Calculated properties

## hexagonal ordered Ge0.75Si0.25 in #187
PBEsol results
elastic constant C44: 42.58 GPa

## L10 NiPt in #123
PBEsol results
lowest optical phonon at the zone centre (negative if imaginary): 184.9 cm⁻¹

## cubic GaSb3N4 in #215
r²SCAN results
formation energy: 0.77 eV per atom

## monoclinic ordered TiI1.5Br1.5 in #6
PBE+D3(BJ) results
volume: 30.9 Å³ per atom

## cubic carbon (C) in #227, +3% biaxial strain in the (110) plane, other dimensions held
GFN1-xTB (tight binding) results
lowest optical phonon at the zone centre (negative if imaginary): 1215 cm⁻¹

## tetragonal TiMo in #123
PBE results
density: 7.319 g/cm³
mean distance to the nearest neighbour: 2.651 Å
lattice constant a: 2.651 Å
lattice constant c: 4.644 Å
mean distance from the Mo site to its 12 nearest neighbours: 2.873 Å

## trigonal PdAu6CuIn2 in #156
MACE-MPA-0 (machine-learned potential) results
formation energy: -0.05 eV per atom

## AlOCl in Pmmn, -2% uniaxial strain along [100]
MACE-MPA-0+D3(BJ) (machine-learned potential) results
volume: 15.4 Å³ per atom
experiment: unstrained AlOCl (Pmmn): volume 16.71 Å³/atom (diffraction)

## trigonal AuSbSe2 in #156
BLYP results
volume: 33.3 Å³ per atom

## trigonal Mg4CdZnO6 in #164
PBEsol results
mean electron effective mass: 0.36 electron masses

## cubic potassium (K) in #225
r²SCAN results
elastic constant C44: 2.67 GPa

## tetragonal CoNiCuAl in #99
MACE-MPA-0 (machine-learned potential) results
elastic constant C11: 150.0 GPa
elastic constant C12: 176.0 GPa
elastic constant C13: 141.4 GPa
elastic constant C33: 192.4 GPa
elastic constant C44: 104.8 GPa

## monoclinic ordered In0.5Al0.25Ga0.25N in #6
PBE results
lattice constant a: 5.414 Å
lattice constant b: 3.355 Å
lattice constant c: 5.917 Å
density: 5.908 g/cm³
mean distance to the nearest neighbour: 1.982 Å
β of the conventional cell: 90.23 °

## monoclinic Sc4YN5 in #12
optB88-vdW results
remark: doubtful: it includes the strain energy of another functional's geometry
formation energy: -2.34 eV per atom

## RuNiAgAl2 in I4mm
r²SCAN results
computed band gap: 0.00 eV

## Ni3O4 in Fd-3m
PBEsol results
density: 6.200 g/cm³
mean distance to the nearest neighbour: 1.891 Å
lattice constant a: 8.012 Å
mean distance from the Ni site to its first shell of neighbours: 1.913 Å